Task: estimate the DFT-r2SCAN result for Pr<sub>2</sub>AuP<sub>3</sub> (Pnma).
Answer: volume per atom 22.4 Å³ per atom
In the lab, Pr2AuP3 (Pnma) shows a volume of 21.60 Å³/atom (diffraction).

Q: What does HISS give for orthorhombic MgB$_{7}$ (Imma)?
A: The computed bandgap energy E$_{g}$ from HISS is 2.45 eV and the computed E$_{g}$^dir − E$_{g}$ (HISS) is 0.29 eV.
When MgB7 (Imma) is measured, the band gap is 1.9 eV (single crystal, UV-vis spectroscopy).

Q: What does DFT-r2SCAN give for the tetragonal In$_{5}$PdCa(112) surface (P4/mmm)?
A: The surface energy is 0.66 J/m^2.

Q: What does r2SCAN+rVV10 give for tetragonal InHg$_{2}$CuSe$_{4}$ (I$\bar{4}$)?
A: The volume per atom is 26.5 Å³ per atom.